DFT results

Mg2SnGeO6 (R3) by PBEsol => a-axis lattice constant 5.131 Å, unit-cell parameter c 13.86 Å
orthorhombic Au₂SO₄ (gold(I) sulfate) (Fddd) by r2SCAN+D3(BJ) => a-axis lattice constant 4.960 Å, b 11.44 Å, unit-cell parameter c 15.85 Å, density 7.238 g/cm³, mean distance to the closest neighbouring atom 1.653 Å, average spacing between neighboring layers 3.962 Å
trigonal ordered CdS₀.₅Se₀.₅ (P3m1), S-site Cl (ClS), substituted fraction x = 1/9 by PBE => a-axis lattice constant 4.325 Å, unit-cell parameter c 7.046 Å, average distance from the dopant site to its 4 nearest neighbors 2.876 Å, change in cell volume per atom 2.110 %
monoclinic BaThTe₄ (C2/m) by r2SCAN => a-axis lattice constant 16.31 Å, b 6.512 Å, unit-cell parameter c 10.52 Å; vs experiment: b = 6.38 Å (100 K, X-ray diffraction, on the paper's own axes)
orthorhombic TiTaAl₄ (Amm2) by r2SCAN => a-axis lattice constant 3.981 Å, b 3.909 Å, unit-cell parameter c 12.16 Å
monoclinic Al₂Cu (C2/m) by PBE => a-axis lattice constant 14.17 Å, b 2.785 Å, unit-cell parameter c 4.652 Å, density 4.439 g/cm³, mean distance to the closest neighbouring atom 2.644 Å, β angle of the conventional unit cell 106.8 °; vs experiment: Al2Cu (θ, tetragonal, I4/mcm): density 4.34 g/cm³
trigonal SnGe₂ (P3m1), Ge-site P (PGe) (next to 3 Ge and 1 Sn), substituted fraction x = 1/16 by r2SCAN => a-axis lattice constant 4.251 Å, unit-cell parameter c 10.30 Å, average distance from the dopant site to its 4 nearest neighbors 2.557 Å, change in cell volume per atom 0.056 %
rhombohedral ordered InP₀.₅Sb₀.₅ (R3̄m) by PBEsol => a-axis lattice constant 3.935 Å, unit-cell parameter c 21.26 Å, density 6.683 g/cm³, mean distance to the closest neighbouring atom 2.808 Å, shortest interatomic distance 2.727 Å
triclinic ordered Sn₀.₂₅Ge₀.₂₅Si₀.₅O₂ (P1), Si-site B (BSi) (site 2 of 2), substituted fraction x = 1/4 by r2SCAN => a-axis lattice constant 4.903 Å, b 4.796 Å, unit-cell parameter c 7.151 Å, average distance from the dopant site to its 4 nearest neighbors 1.459 Å, change in cell volume per atom -7.398 %
beta-cobalt aluminide by PBEsol => a-axis lattice constant 2.823 Å, density 6.345 g/cm³, mean distance to the closest neighbouring atom 2.444 Å, average nearest-neighbor distance around Co (CN = 8) 2.444 Å; vs experiment: a = 2.86 Å, density 6.04 g/cm³ (cubic, theoretical density)
monoclinic Y₂Cl₃ (yttrium sesquichloride) (C2/m) by PBE => a-axis lattice constant 15.93 Å, b 3.850 Å, unit-cell parameter c 10.40 Å, density 3.426 g/cm³, mean distance to the closest neighbouring atom 2.743 Å, β angle of the conventional unit cell 120.3 °; vs experiment: a = 15.144, b = 3.825, c = 10.077 Å (powder, Guinier X-ray diffraction, on the paper's own axes)
trigonal ordered Ga₀.₂₅Al₀.₇₅N (P3m1), Ga-site In (InGa), substituted fraction x = 1/4 by PBEsol => a-axis lattice constant 3.151 Å, unit-cell parameter c 10.16 Å, average distance from the dopant site to its 4 nearest neighbors 2.084 Å, change in cell volume per atom 2.172 %